Ca2PtP (space group Amm2, #38) | BEEF-vdW | ΔH_f -0.97 eV per atom
SrZn2GaGe (space group Imm2) | PET-MAD-S 1.6 (machine-learned potential) | ΔH_f -0.44 eV per atom
Co2Si (space group Fm-3m) | TM | ΔH_f -0.18 eV per atom; vs measured: Co2Si (Co2Si type, orthorhombic, Pnma): formation enthalpy = -27.6 kcal/mol
Ba3HfTi2P6 (space group C2/m, #12) | optB88-vdW | ΔH_f -1.15 eV per atom
CaH4O2BrCl (space group Imm2, #44) | HSE06 hybrid DFT | ΔH_f -1.54 eV per atom
NbPdGa (space group P-6m2, #187) | SG4 | ΔH_f -0.47 eV per atom
MnFe2Pt3 (space group P4/mmm, #123) | DFT (PBEsol) (remark: not the ground state) | ΔH_f -0.10 eV per atom
Sc2O2Se (space group P-3m1, #164) | RPA@r²SCAN | ΔH_f -3.21 eV per atom
HfTaTiSi6 (space group P2, #3) | PET-OMAD-S (machine-learned potential) | ΔH_f -0.60 eV per atom
PtAu2 (space group I4/mmm, #139) | r2SCAN meta-GGA | ΔH_f 0.03 eV per atom
La2O3 (space group Pnma, #62) | r²SCAN+D3(BJ)-ATM | ΔH_f -3.65 eV per atom; vs measured: La2O3 (A-type, P-3m1): formation enthalpy = -1793.7 kJ/mol (298 K)
YAuS2 (space group P2/m, #10) | DFT (PBEsol) | ΔH_f -1.26 eV per atom
AgCuAl (space group Ama2, #40) | WC (remark: doubtful: it includes the strain energy of another functional's geometry) | ΔH_f -0.13 eV per atom
rhombohedral perovskite LaCuO3 | r2SCAN meta-GGA | ΔH_f -2.25 eV per atom
ZnPInS4 (space group Imma) | DFT (PBEsol) | ΔH_f -0.40 eV per atom
LaYNiCu (space group Amm2, #38) | PET-OMat-S (machine-learned potential) | ΔH_f -0.30 eV per atom
Cu2TeI2Br4 (space group P-1, #2) | rVV10 | ΔH_f -0.53 eV per atom
MgCu2B2 (space group I4/mmm, #139) | DFT-LDA | ΔH_f 0.08 eV per atom
WRu3Si4 (space group R3, #146) | r²SCAN+D3(BJ) | ΔH_f -0.53 eV per atom
LiFeCl4 (space group I-4, #82) | r2SCAN meta-GGA | ΔH_f -1.43 eV per atom
ZnSnP2 (space group R3m) | DFT (PBEsol) | ΔH_f -0.14 eV per atom; vs measured: ZnSnP2 (I-42d): formation enthalpy = -86.6 kJ/mol, or -0.224 eV/atom
CsPS3 (space group Immm, #71) | PBEsol+D3(BJ) (remark: doubtful: it relaxed to a cell whose proportions differ from the given one's by over 8%) | ΔH_f -0.84 eV per atom
CsNaC2 (space group Pmmn, #59) | DFT (PBEsol) | ΔH_f 0.28 eV per atom
zinc-blende AlSb | AM05 | ΔH_f -0.11 eV per atom; vs measured: formation enthalpy = -0.261 eV per atom
InAl2GaAsSb3 (space group Pm) | r²SCAN+D3(BJ) | ΔH_f -0.26 eV per atom
Al3As3Si3Se2S (space group P31m, #157) | r²SCAN+D3(BJ) | ΔH_f -0.51 eV per atom
AgIn2AlF6 (space group Fm-3m, #225) | DFT (PBEsol) | ΔH_f -2.20 eV per atom
TaRuP (space group F-43m, #216) | LAK | ΔH_f -0.59 eV per atom
Ti2NbIr (space group P42/mmc) | DFT-LDA (remark: doubtful: it includes the strain energy of another functional's geometry) | ΔH_f -0.55 eV per atom
MgLaRh4 (space group F-43m, #216) | r2SCAN meta-GGA | ΔH_f -0.47 eV per atom
Mo4ZnSiC2 (space group P-6m2) | HSE06 hybrid DFT | ΔH_f -0.10 eV per atom
BaNi2Si2O7 (space group I4/mmm, #139) | HSE06 hybrid DFT (remark: not the ground state) | ΔH_f -2.15 eV per atom